First-principles data

MACE-MPA-0 (machine-learned potential) run on Pb2CaWO6 in I4/m finished: atomic volume = 14.7 Å³/atom
MACE-MPA-0 (machine-learned potential) run on CdMgSSe (112̄0) in P3m1, 12.5 Å film finished: γ_surf = 0.35 J/m^2
PBE run on Al₂GdO₆Y in R32 finished: formation energy per atom = -3.29 eV atom⁻¹
SCAN run on BaO₆PbSrTi in Cm (remark: doubtful: it includes the strain energy of another functional's geometry) finished: formation energy referenced to the Imm2 phases of BaSrPb₂O₆ and BaSrTi₂O₆ = 19.84 meV atom⁻¹
rev-vdW-DF2 run on Ge₂Si₂TiZr in F222 finished: computed energy band gap = 0.00 eV
r2SCAN run on CuCrS₂ (copper chromium disulfide) in R3m, (112̄0) face, 6.9 Å film finished: net magnetization = 0.75 μB per atom
HSE06@PBE run on HfSSe in P3m1, sheet, 4 layers finished: IP = 6.12 eV
PBEsol run on GeNbSi₃Ti (1 0 0) in C2, 6.3 Å film finished: mean nearest-neighbor separation = 2.563 angstrom, film thickness t from the outermost nuclear positions = 4.465 angstrom, shortest nearest-neighbor distance = 2.512 angstrom
PBE run on CuAu-ordered AsGa₂P finished: calculated density = 4.581 g/cc, mean nearest-neighbor separation = 2.420 angstrom, average nearest-neighbor distance around As (CN = 4) = 2.465 angstrom, average nearest-neighbor distance around P (CN = 4) = 2.405 angstrom
PBEsol run on CdPb₃SeTe₃ in Pmmm finished: computed energy band gap = 0.00 eV
PBEsol run on ClHPb (112̄0) in P6₃/mmc, 3.9 Å film finished: IP = 4.89 eV
PBEsol run on hexagonal Mn₃Sn finished: DOS within ~0.4 eV of EF = 1.272 states/eV per atom, electron spin polarization in an energy window around EF = 30.04 %, highest spin magnetic moment among all atomic sites = 1.635 Bohr magnetons; vs experiment: ordered moment 3 μB (hexagonal, AB-stacked breathing kagome, for Mn, neutron diffraction)